RPBE run on Ce2Ta2C3 [C2/m], (001) surface finished: ΔE_O (RPBE) = -2.13 eV
HSE run on LiAl3As2S2 [Pmc21] finished: calculated min. direct gap = 2.63 eV, bandgap calculated with spin–orbit coupling (SOC) = 2.59 eV
HSE run on Li17Al17As4Se8S20 [P-42m] finished: calculated band gap Eg = 3.56 eV
r²SCAN+rVV10 run on KNa7(C2O4)4 [P1] finished: bulk modulus B = 40 GPa
r²SCAN run on TiCr2B4 [Immm], (112) slab finished: specific surface energy = 2.76 J m-2
r²SCAN run on TlBa2SbO6 [C2/m], (11-2) slab (remark: may be polar) finished: specific surface energy = 1.09 J m-2
r²SCAN run on Nb3AsS6 [P63/mcm] finished: bulk modulus B = 83 GPa
LDA run on Sc6Ta3C6S2Br [P-3m1] finished: repulsive spin-fluctuation interaction strength μs = 0.05
r²SCAN run on BaHgSe2 [Pnma] finished: heat of formation = -1.34 eV per atom
r²SCAN+rVV10 run on OsInGa2 [P-421m], (111) slab (remark: may be polar) finished: specific surface energy = 1.52 J m-2
r²SCAN run on PbMg7PdSn15O40 [Pm], (110) slab (remark: may be polar) finished: specific surface energy = 1.18 J m-2
r²SCAN run on TaReC [P4/nmm], (110) slab finished: work function Φ = 4.35 eV
GGA-PBEsol run on Zr2Cd3 [I4/mmm], (001) surface finished: specific surface energy = 0.95 J m-2
HSE run on HfZrO4 [P-1] finished: calculated min. direct gap = 5.44 eV, bandgap calculated with spin–orbit coupling (SOC) = 5.38 eV
r²SCAN+rVV10 run on LiBiO2(OH)2 [C2/m] finished: magnetic moment per atom = 0.00 μ_B/atom
r²SCAN+D4 run on Bi6MoO9Cl6 [C2/m] finished: modulus of rigidity = 30 GPa, E-modulus = 76 GPa
r²SCAN+rVV10 run on CdO [F-43m] finished: mean atomic volume = 16.1 A^3/atom; vs observed: CdO (Fm-3m): volume 12.94 Å³/atom (diffraction)
r²SCAN+rVV10 run on YAgTe2 [P-421m], (102) surface finished: specific surface energy = 0.58 J m-2
r²SCAN run on BaHfZrOs3PtAl2 [Pmmn], (001) slab finished: work function Φ = 2.24 eV
HSE run on Na2HI [P4/nmm] finished: calculated band gap Eg = 5.00 eV
r²SCAN run on Zr9Sn4C6 [R-3m] finished: calculated band gap Eg = 0.00 eV
r²SCAN run on Rh2Ir2Si3Sb [P21/c], (100) slab (remark: on (100), O next to Sb, H to Rh) finished: activation barrier Ea for dissociative adsorption of H2O(g) calculated with the r2SCAN functional = 1.08 eV, energy barrier for H2O dissociation from the molecularly adsorbed state (r²SCAN) = 1.26 eV, r2SCAN transition-state energy for H2O dissociation = 1.08 eV, EFS(H2O dissociation, adjacent fragments, r²SCAN) = 0.14 eV
r²SCAN run on HfMnGe [Pnma] finished: density ρ = 10.28 g/cm^3, signed distance to the hull of all other phases (positive above) = 9 meV atom⁻¹, E_coh = 5.11 eV per atom, total DOS at the Fermi energy = 0.26 per eV per atom
r²SCAN run on Ba2Nb4O7 [I4/mmm] (remark: the magnetic order is undecided) finished: maximum local magnetic moment = 0.17 μ_B, magnetization = 0.02 T, absolute DOS spin polarization at EF = 62 %, magnetic energy difference ΔE = E_other − EFM (lowest-energy other order) = 0.0 meV per magnetic atom